Simulation summary

vacancy-ordered double perovskite Cs2WCl6 (#225)
functional: WC
mean density of states in a window of roughly ±0.2 eV centred on E_F: 1.370 states/eV per atom

hcp Hf (P63/mmc), +3% shear strain between [0001] and [11-20]
functional: revPBE
mean density of states in a window of roughly ±0.2 eV centred on E_F: 0.794 states/eV per atom
average Fermi velocity: 3.947 10⁵ m/s
directionally averaged bare plasma frequency: 4.094 eV
product of resistivity and electron mean free path, averaged over directions: 14.09 10⁻¹⁶ Ω m²
total energy per atom referenced to zero strain: 3.693 meV/atom
shear stress component: 1.688 GPa

fcc Pt, 1.5 GPa
functional: PBE
mean density of states in a window of roughly ±0.2 eV centred on E_F: 1.877 states/eV per atom
average Fermi velocity: 4.127 10⁵ m/s
directionally averaged bare plasma frequency: 8.568 eV
product of resistivity and electron mean free path, averaged over directions: 3.568 10⁻¹⁶ Ω m²
experimental value: Pt (Fm-3m) at ambient pressure: plasma energy = 6.6 eV (300 K, infrared Drude fit)

TaSiC2 (#187)
functional: PBE
mean density of states in a window of roughly ±0.2 eV centred on E_F: 0.431 states/eV per atom

ZnGa2 (#225)
functional: PBEsol
mean density of states in a window of roughly ±0.2 eV centred on E_F: 0.333 states/eV per atom
directionally averaged bare plasma frequency: 9.343 eV
product of resistivity and electron mean free path, averaged over directions: 7.707 10⁻¹⁶ Ω m²

AlB2-type TaB2 (P6/mmm)
functional: optB86b-vdW
mean density of states in a window of roughly ±0.2 eV centred on E_F: 0.334 states/eV per atom
average Fermi velocity: 8.719 10⁵ m/s
directionally averaged bare plasma frequency: 9.009 eV
free-carrier plasma energy in the ab plane: 8.948 eV
unscreened plasma frequency along c: 9.130 eV
product of resistivity and electron mean free path, averaged over directions: 5.848 10⁻¹⁶ Ω m²

HfPd2Si2 (I4/mmm)
functional: LDA
mean density of states in a window of roughly ±0.2 eV centred on E_F: 0.485 states/eV per atom

ordered Ta0.5Nb0.5Co3 (#187)
functional: PBEsol
mean density of states in a window of roughly ±0.2 eV centred on E_F: 0.919 states/eV per atom

PtTe (#187)
functional: PBE
mean density of states in a window of roughly ±0.2 eV centred on E_F: 0.674 states/eV per atom
average Fermi velocity: 4.586 10⁵ m/s

fluorite-type LaH2 (#225)
functional: r²SCAN
mean density of states in a window of roughly ±0.2 eV centred on E_F: 0.305 states/eV per atom
average Fermi velocity: 5.327 10⁵ m/s
directionally averaged bare plasma frequency: 3.966 eV
product of resistivity and electron mean free path, averaged over directions: 17.41 10⁻¹⁶ Ω m²
experimental value: LaH2 (Fm-3m): plasma energy = 3.88 eV (film, ellipsometry)

TiOs (#221), in the HfOs lattice
functional: AM05
mean density of states in a window of roughly ±0.2 eV centred on E_F: 0.226 states/eV per atom
polycrystalline shear modulus in the Voigt-Reuss-Hill approximation: 89.65 GPa
E_VRH: 218.3 GPa
elastic constant C11: 287.8 GPa
elastic constant C12: 49.33 GPa
elastic constant C44: 73.98 GPa

L21 YCu2In
functional: SCAN
mean density of states in a window of roughly ±0.2 eV centred on E_F: 0.309 states/eV per atom
average Fermi velocity: 7.352 10⁵ m/s

ZrGa3 (#139), in the TiGa3 lattice
functional: optB88-vdW
mean density of states in a window of roughly ±0.2 eV centred on E_F: 0.266 states/eV per atom
average Fermi velocity: 7.490 10⁵ m/s

Ta3Mo (#123)
functional: PBE
mean density of states in a window of roughly ±0.2 eV centred on E_F: 1.149 states/eV per atom
average Fermi velocity: 5.266 10⁵ m/s

NbMoN2 (#194)
functional: BLYP
mean density of states in a window of roughly ±0.2 eV centred on E_F: 0.314 states/eV per atom

ordered W0.5Mo0.5N (#187)
functional: PBEsol
mean density of states in a window of roughly ±0.2 eV centred on E_F: 0.511 states/eV per atom
average Fermi velocity: 6.373 10⁵ m/s
directionally averaged bare plasma frequency: 7.822 eV
free-carrier plasma energy in the ab plane: 7.405 eV
unscreened plasma frequency along c: 8.593 eV
product of resistivity and electron mean free path, averaged over directions: 5.477 10⁻¹⁶ Ω m²

YGa2 (P6/mmm)
functional: LDA
mean density of states in a window of roughly ±0.2 eV centred on E_F: 0.436 states/eV per atom
average Fermi velocity: 6.051 10⁵ m/s

YC6 (#221)
functional: TPSS
mean density of states in a window of roughly ±0.2 eV centred on E_F: 0.302 states/eV per atom

B2 CoAl, 10 GPa
functional: r²SCAN
mean density of states in a window of roughly ±0.2 eV centred on E_F: 0.325 states/eV per atom
average Fermi velocity: 3.489 10⁵ m/s
directionally averaged bare plasma frequency: 3.889 eV
product of resistivity and electron mean free path, averaged over directions: 19.36 10⁻¹⁶ Ω m²

TiNbMoRu (#216)
functional: PBE
mean density of states in a window of roughly ±0.2 eV centred on E_F: 0.782 states/eV per atom
average Fermi velocity: 3.951 10⁵ m/s

delta-WN
functional: r²SCAN
mean density of states in a window of roughly ±0.2 eV centred on E_F: 0.483 states/eV per atom
average Fermi velocity: 7.451 10⁵ m/s

LaCu2 (#191), uniaxial [0001] strain of +1.6%
functional: PBE
mean density of states in a window of roughly ±0.2 eV centred on E_F: 0.602 states/eV per atom
average Fermi velocity: 5.465 10⁵ m/s
total energy per atom referenced to zero strain: 0.941 meV/atom
stress along the uniaxial loading direction (positive for tension): 0.834 GPa

InAlNSb (#160)
functional: PBE
mean density of states in a window of roughly ±0.2 eV centred on E_F: 0.225 states/eV per atom

TiTaGe2 (#166)
functional: LDA
mean density of states in a window of roughly ±0.2 eV centred on E_F: 0.600 states/eV per atom
average Fermi velocity: 4.028 10⁵ m/s

B2 LuAu, ε_biax = -1.5% in the (001) plane
functional: PBE+D3(BJ)
mean density of states in a window of roughly ±0.2 eV centred on E_F: 0.482 states/eV per atom
average Fermi velocity: 7.054 10⁵ m/s
average in-plane stress (σ_xx + σ_yy)/2 (tensile > 0): -2.353 GPa

LaIn3 (Pm-3m)
functional: r²SCAN
remark: doubtful
mean density of states in a window of roughly ±0.2 eV centred on E_F: 0.549 states/eV per atom
average Fermi velocity: 4.813 10⁵ m/s

TiWN2 (P-6m2)
functional: r²SCAN
mean density of states in a window of roughly ±0.2 eV centred on E_F: 0.155 states/eV per atom
average Fermi velocity: 2.596 10⁵ m/s
directionally averaged bare plasma frequency: 1.691 eV
free-carrier plasma energy in the ab plane: 1.875 eV
unscreened plasma frequency along c: 1.246 eV
product of resistivity and electron mean free path, averaged over directions: 50.25 10⁻¹⁶ Ω m²

B2 RuGa (Pm-3m), at 1.5 GPa
functional: LDA
mean density of states in a window of roughly ±0.2 eV centred on E_F: 0.861 states/eV per atom
average Fermi velocity: 4.942 10⁵ m/s
directionally averaged bare plasma frequency: 7.714 eV
product of resistivity and electron mean free path, averaged over directions: 5.603 10⁻¹⁶ Ω m²

In (I4/mmm)
functional: PBEsol
mean density of states in a window of roughly ±0.2 eV centred on E_F: 0.452 states/eV per atom
average Fermi velocity: 15.23 10⁵ m/s
polycrystalline shear modulus in the Voigt-Reuss-Hill approximation: 4.32 GPa
E_VRH: 12.54 GPa
elastic constant C11: 49.35 GPa
elastic constant C12: 39.85 GPa
experimental value: shear modulus = 3.73 GPa (face-centred tetragonal), Young's modulus = 10.79 GPa (tetragonal), C11 = 45.35 GPa (tetragonal, single crystal, 300 K, adiabatic), C12 = 40 GPa (single crystal)

hexagonal NiSe (#194)
functional: r²SCAN
mean density of states in a window of roughly ±0.2 eV centred on E_F: 0.607 states/eV per atom
polycrystalline shear modulus in the Voigt-Reuss-Hill approximation: 23.97 GPa
E_VRH: 67.61 GPa
elastic constant C11: 170.8 GPa
elastic constant C12: 125.0 GPa
elastic constant C13: 91.57 GPa

TaHfC2 (#164)
functional: PBE
mean density of states in a window of roughly ±0.2 eV centred on E_F: 0.283 states/eV per atom
average Fermi velocity: 6.074 10⁵ m/s

LaAlGe (#109), 0.5 GPa
functional: PBEsol
remark: doubtful
mean density of states in a window of roughly ±0.2 eV centred on E_F: 0.181 states/eV per atom